Calculated properties

* IrRuZnGa (space group F-43m): DFT (LDA) formation energy -0.22 eV/atom
* SnReS$_{4}$ (space group C2/m): DFT-PBEsol density of states within about 0.2 eV of the Fermi level 0.668 states/eV per atom, spin polarisation near the Fermi level 43.06 %, largest spin moment on one atom 1.009 μB
* CoAu$_{2}$In$_{2}$ (space group P3m1): DFT-r2SCAN formation energy -0.03 eV/atom
* Pb$_{2}$Cd$_{4}$Se$_{3}$Te$_{3}$ (space group Cm), pressurized to 1.5 GPa: DFT-HSE06 calculated band gap 1.50 eV
* L12 Ni$_{3}$Fe: DFT-PBEsol density of states within about 0.2 eV of the Fermi level 0.742 states/eV per atom, mean Fermi velocity 2.972 10⁵ m/s, spin polarisation near the Fermi level -57.50 %, shear modulus (Hill average) 109.2 GPa, Young's modulus (Hill average) 281.9 GPa, elastic constant C11 317.3 GPa [expt.: C11 = 250.8 GPa (rectangular parallelepiped resonance)]
* Hf$_{3}$Ta$_{2}$WN$_{6}$ (space group P3m1), uniaxial [11-20] strain of -3%: DFT-r2SCAN density of states within about 0.4 eV of the Fermi level 0.280 states/eV per atom, energy relative to the unstrained cell 15.24 meV/atom, uniaxial stress, positive in tension -15.52 GPa
* CrGaAl$_{2}$ (space group I4/mmm): PBEsol+DMFT largest lasting moment of a d shell in the paramagnet 1.468 μB, largest instantaneous moment of a d shell 2.346 μB
* Au$_{2}$ZnSnS$_{4}$ (space group P-42c): DFT-r2SCAN density 6.496 g/cm³, mean distance to the nearest neighbour 2.404 Å, lattice constant a 5.718 Å, lattice constant c 11.04 Å, mean distance from the Au site to its 4 nearest neighbours 2.498 Å